Computed values

O⁻ production by DEA to gas-phase MoO₂(OH) with MoO(OH) as the neutral fragment by PBE0-D3(BJ)//ωB97X-D3(BJ) (remark: not checked against measurements) → thermochemical threshold at 0 K 4.73 eV
Si(100)-(2×1), with one H on each dimer atom, reaction RuCpEt(CO)2 → Ru(C5H5)Et(CO)* + CO (RuCpEt(CO)2 = dicarbonyl(cyclopentadienyl)(ethyl)ruthenium), 1.18 nm² cell, gas at 10 Pa by transition-state theory on HSE06-D3(BJ)//r2SCAN+rVV10 (remark: r2SCAN+rVV10 missed its lab check on sticking probabilities; a lower path may exist; with estimated vibrations) → log k (base 10, k in s⁻¹) for the surface reaction from the adsorbed state at 250 °C -9.8
O-deficient, Lu-doped monoclinic Hf₀.₅Zr₀.₅O₂ (P21/c), 6.25% of cation sites holding Lu and 1.56% of O sites empty for charge neutrality, zero stress, one Hf₁₅Zr₁₅Lu₂O₆₃ special quasirandom structure (SQS) by DFT (LDA) (remark: not checked against measurements) → short lattice constant of the pseudocubic cell 5.087 Å, length of the middle pseudocubic axis 5.159 Å, longest pseudocubic lattice constant 5.243 Å
RuO₄* on Si-precovered Ru(0001), 11.8 Si nm⁻², supercell area of 1.02 nm² by rev-vdW-DF2 (remark: this method missed its lab check on clean surfaces; it may split as it lands; the layer has a lower arrangement that the search missed) → adsorption energy E_ads (negative = bound) -8.64 eV
gas-phase ligand exchange Ru(Me-amd)2(CO)2 + AlH3 → RuH(Me-amd)(CO)2 + AlH2(Me-amd), Me-amd: N,N'-dimethylacetamidinate by PW6B95-D3(BJ) on a saddle from the learned potential OrbMol-v2 (remark: not checked against measurements; DFT didn't confirm this saddle) → electronic energy of the transition state for step 2 of 2 on the singlet pathway relative to the separated reactants -214.1 kJ/mol
β-Si₃N₄, S-for-N substitution, charge -2, spin 1/2, on the N site with 3 Si at a mean 1.74 Å, about C1 symmetry, nucleus: Si with 4 N at 1.70 to 1.75 Å, 5.49 Å from the atom with the most spin by hybrid DFT (HSE06) (remark: this charge is never the stable one; the isotropic part lacks core polarization) → isotropic hyperfine constant a(²⁹Si) -19.5 MHz, ²⁹Si anisotropic hyperfine parameter b (with A∥ = a + 2b) -1.09 MHz
Al (space group #225), pair of substitutional titanium (replacing aluminum) and interstitial hydrogen atoms, supercell with 108 lattice sites by PBEsol on rescaled r2SCAN geometries (remark: not checked against measurements; takes r2SCAN's k-mesh correction, which is too large for this functional; only an order of magnitude, with no vibrational entropy) → common logarithm of the equilibrium pair formation constant at 100 °C (pairs over the product of unbound solutes, each normalised per host atom, at infinite dilution) 4.9, common logarithm of the equilibrium pair formation constant at 400 °C (pairs over the product of unbound solutes, each normalised per host atom, at infinite dilution) 3.0
bare, unpassivated (100) TiN, surface Ti atom (bonded to 5 N, and to C of the adsorbate; 0.1 Å below the adsorbate-free surface's top heavy atom) beside intact adsorbed GaMe3, areal coverage of 0.86 per square nanometer by PBEsol ΔSCF on r2SCAN+rVV10 geometries (remark: its lab check passed, but had no case like this; its calibration, in a metal, may not carry over) → E_B(Ti 2p3/2) (E_F = 0, calibrated to one experimental line) 454.82 eV
interstitial F in amorphous In-Ga-Zn oxide (In:Ga:Zn = 4:2:3), at a site where it rests at charge -1 as a fluoride ion, with F bonded to Zn at 2.03 Å, In at 2.16 Å, In at 2.30 Å, Fermi level at the conduction band minimum, against ½F2 by DFT (r2SCAN) (remark: a learned potential made the glass; not checked against measurements; one site in one model) → energy of formation for charge state -1 -3.74 eV
N(CH₃)₂ transfer from adsorbed Al(N(CH₃)₂)Cl to the Al/Rh-terminated RhAl(110) surface leaving adsorbed AlCl by rev-vdW-DF2 (remark: this method missed its lab check) → activation energy from the adsorbed reactant 0.70 eV
(Li, In)-codoped w-ZnO with Li on 8.33% and In on 8.33% of cation sites, fully relaxed, single Zn₄₀Li₄In₄O₄₈ SQS, single domain by r2SCAN+rVV10 → e33^clamped-ion -0.57 C/m2, relaxed-ion minus clamped-ion piezoelectric constant e33 1.96 C/m2, clamped-ion elastic modulus C33 291 GPa
bare m-HfO₂(001) surface, ordered monolayer of the alcohol C8H18O (R-OH → RO* + H*, R = octyl, H* on a surface anion), Γ = 2.53 molecules nm⁻², 2/cell by BEEF-vdW on rev-vdW-DF2 geometries (remark: this kind of calculation missed its lab check; such changes were mostly too negative) → vacuum level shift ΔE_vac on coating, excluding band bending -0.99 eV
Tl₂Pt (space group #140) by DFT (r2SCAN) → a 6.936 Å, unit-cell parameter c 5.638 Å; vs lab value: a = 6.822, c = 5.565 Å (diffraction)
a-In–Ga–Zn–O with cation ratio In:Ga:Zn = 1:1:2, O atom (bonded to 1 In, 1 Ga and 1 Zn; 2.97 Å from the defect) at interstitial H (charge +1; as a hydroxyl; nearest metals Ga at 2.5 Å, Zn at 2.6 Å, Zn at 2.6 Å, Ga at 2.7 Å and In at 2.7 Å) by DFT (r2SCAN) (remark: not checked against measurements; a learned potential made the glass; without the cell's charged background, about 0.2 eV higher per unit of positive charge; with the core hole its sign may differ) → initial-state O 1s core-level binding energy shift relative to the O average in the defect-free film -0.10 eV, initial-state contribution to the O 1s binding energy shift, referenced to the same atom with no defect present 0.11 eV
dissociation of adsorbed Ta(N(CH₃)₂)3 into adsorbed Ta(N(CH₃)₂)2 and N(CH₃)₂ on Si-terminated TaSi₂(101̄2) by rev-vdW-DF2 (remark: the barrier may be too low, as DFT didn't follow the whole path) → tantalum-nitrogen distance in the activated complex (bond being broken) 4.01 Å, transition-state imaginary-mode wavenumber with immobile slab atoms, sign dropped 61 cm^-1, net charge on the adsorbate at the saddle point (Bader partitioning) -0.46 e, ZPE correction to the forward barrier -0.05 eV
an isolated pair of neutral Co and Cd atoms, lowest electronic state found, positive if the Cd end is positive by scalar-relativistic r2SCAN → electric dipole moment at an internuclear distance of 1.3 Å -1.00 D, electric dipole moment at an internuclear distance of 1.4 Å -1.38 D, electric dipole moment at an internuclear distance of 1.5 Å -0.33 D, electric dipole moment at an internuclear distance of 1.6 Å -0.05 D, electric dipole moment at an internuclear distance of 1.8 Å 0.07 D, electric dipole moment at an internuclear distance of 2 Å 0.11 D
Co(0001) with 1.2 I per nm² on its terrace, etch step *CoI + *I → CoI2(g) (the Co is an adatom, and takes I from the terrace), 0.84 nm² cell by r2SCAN+rVV10 (remark: not checked against measurements; the open-shell product is less sure) → overall reaction energy to the desorbed products 4.07 eV, E_des of the gaseous product 4.05 eV, desorption energy of the gas-phase product from its most stable adsorbed configuration found 4.14 eV
methyl-functionalized amorphous SiO₂ (model of SiOCH) with 2.8 Si-CH₃/nm² and 1.4 OH/nm², reaction O-H* + Ru(dmbd)(CO)3 → O-Ru(CO)3(dmbd·H)* (Ru(dmbd)(CO)3 = tricarbonyl(2,3-dimethylbutadiene)ruthenium), surface cell area 1.45 nm² by optB88-vdW//r2SCAN+rVV10 (remark: not checked against measurements; one patch of a glass that a learned potential made; the slab may have a lower form) → energy of the adsorbed products relative to the separated reactants -0.91 eV
gas-phase reaction Zr(MeCp)Et3 → Zr(MeCp)HEt2 + C2H4 by transition-state theory on PBE0-D3(BJ)//ωB97M-V (remark: not checked against measurements; the saddle lies below the separated products) → common logarithm of the unimolecular rate coefficient in the high-pressure limit (s⁻¹), 200 °C 0.4, common logarithm of the unimolecular rate coefficient in the high-pressure limit (s⁻¹), 300 °C 2.6, common logarithm of the unimolecular rate coefficient in the high-pressure limit (s⁻¹), 400 °C 4.1
2H-WSe₂ (space group #194), Ge-for-W substitution by hybrid DFT (HSE06) → d_min(Ge–Se), q = -2 2.51 Å, off-center distance of the Ge dopant, charge state -2 0.09 Å
hydroxylated α-Al2O3(0001), with 15.3 bridging OH per nm², surface O atom (bonded to H and Al, and to Al of the adsorbate; donating 2 H bonds to O; 0.2 Å above the adsorbate-free surface's top heavy atom) beside intact adsorbed AlMeCl2, coverage 0.73 per nm² by r2SCAN ΔSCF on r2SCAN+rVV10 geometries (remark: its lab check passed, but had no case like this) → O 1s core-electron binding energy (CEBE) from the adsorbate-free substrate's vacuum level on a scale anchored to one measured line 536.65 eV, O 1s chemical shift referenced to the substrate's own O 1s line 2.41 eV, initial-state contribution to the substrate-referenced oxygen 1s binding-energy shift 1.95 eV, relaxation contribution to the O 1s chemical shift with respect to the substrate peak 0.46 eV
S_Ru substitutional defect at the coincidence-site interface of RuAl(110) and TiN(111) with N termination of TiN, A = 1.64 nm² per solute, coincidence lattice of 13:21 surface meshes, azimuthal rotation 11.3°, TiN strained by 1.7% and -1.2% by DFT (r2SCAN) (remark: not checked against measurements; an idealized interface, with no sites tried inside the TiN) → ΔE_seg for the lowest-energy segregation site, bulk RuAl substitutional reference (negative = attractive) -1.61 eV
reaction IrCp(CO)2(g) + 11/8 O2(g) → Ir(s) + 3/4 CpH(g) + 5/4 CO2(g) + 2 CO(g) + 1/4 H2O(g) by optB88-vdW//rev-vdW-DF2 (remark: this method missed its lab check, putting depositions too far uphill) → electronic contribution to the reaction energy -4.60 eV, Gibbs reaction energy at 200 °C, all gases at 1 bar each -5.92 eV, Gibbs reaction energy at 300 °C, all gases at 1 bar each -6.18 eV, Gibbs reaction energy at 400 °C, all gases at 1 bar each -6.44 eV
vacant O site near the boundary between non-crystalline Al₂O₃ and non-crystalline InGaZnO₄, within a-Al₂O₃, 5.1 Å beyond interface 2, first shell of 3 Al by HISS (remark: one site in one model; one charge is only metastable; includes a wider rearrangement of the stack; not converged with the cell's size; a lower structure may be missing; the same calculation in HSE06 missed its lab check) → thermodynamic charge-state transition energy (+2/+1) measured from the valence band top of amorphous InGaZnO₄ 5.53 eV, thermodynamic charge-state transition energy (+2/0) measured from the valence band top of amorphous InGaZnO₄ 4.66 eV